- ZnPd₂Sc (space group P4/mmm): PBEsol average volume per atom 15.4 Å³/atom
- BiAgCaSr (space group F4̄3m): LDA average volume per atom 27.6 Å³/atom
- Cd₇S₂Se₂Te₃ (space group R3m): PET-OMat-S (machine-learned potential) average volume per atom 31.4 Å³/atom
- SnAg₂MgSSe₃ (space group Cm): PBEsol average volume per atom 25.8 Å³/atom
- Bi₂Cd₂RbCs (space group P4mm): r²SCAN average volume per atom 38.1 Å³/atom
- DyNaS₂ (space group R3̄m): HSE06 average volume per atom 22.7 Å³/atom
- MgYIr2Ga2 (space group P-3m1), -2% biaxial strain in the (0001) plane: HSE06 average volume per atom 17.1 Å³/atom
- Ga₃RhZr₃Ge₂ (space group P6̄2m): PBEsol average volume per atom 16.9 Å³/atom
- CaS₂ (space group Immm): HSE06 average volume per atom 23.5 Å³/atom
- PbIn₂CaBr₆ (space group R3): r²SCAN average volume per atom 37.0 Å³/atom
- AlBAs2 (space group P-4m2), -0.5% biaxial strain in the (001) plane: PBEsol average volume per atom 17.9 Å³/atom
- Nb₂MoTaTi₂C₆ (space group C2), biaxially strained by -1% in the (001) plane: r2SCAN+rVV10+SOC average volume per atom 10.5 Å³/atom
- 2H-TaS2 (space group P63/mmc), +1.5% biaxial strain in the (0001) plane: rev-vdW-DF2 average volume per atom 19.4 Å³/atom [observed: unstrained TaS2 (P63/mmc): volume 19.18 Å³/atom (diffraction)]
- K₂RbF₃ (space group Immm): CAM-B3LYP average volume per atom 21.3 Å³/atom
- CoTaO3 (space group R-3): r2SCAN+rVV10 average volume per atom 10.9 Å³/atom
- NaPd2 (space group Fd-3m): HISS average volume per atom 18.0 Å³/atom
- PbRuTeO6 (space group P312): SevenNet-0 (machine-learned potential) average volume per atom 14.7 Å³/atom
- Hg₂OS (space group Cm): PBEsol average volume per atom 20.1 Å³/atom
- BaClBr (space group P4/nmm): r²SCAN average volume per atom 35.6 Å³/atom
- BaAgSn (space group P-6m2): PBEsol average volume per atom 29.7 Å³/atom
- Ga₅InSr₄Si₂ (space group Imm2): GAM average volume per atom 27.1 Å³/atom
- AlMnV (space group I4mm): MACE-MPA-0 (machine-learned potential) average volume per atom 12.9 Å³/atom
- RuCr₂ (space group Fd3̄m): HSE06 average volume per atom 11.8 Å³/atom
- Zn₅Sr (space group P6/mmm): r2SCAN-L average volume per atom 18.5 Å³/atom [observed: Zn5Sr (Pnma): volume 19.59 Å³/atom (diffraction)]